crystal & symmetry & theory & result & measured \\
\hline
LiSi & I4$_{1}$/a & the RPA on formation and cohesion (on PBEsol's orbitals) & formation energy by the RPA -0.19 eV per atom; cohesive energy by the RPA 3.10 eV per atom & formation enthalpy -37 kJ/mol (at 298 K, from hydrogen sorption equilibria) \\
BaF$_{2}$ & P2$_{1}$/m & PBE & calculated band gap 6.4 eV & BaF2 (cubic fluorite, Fm-3m): band gap 11.0 eV \\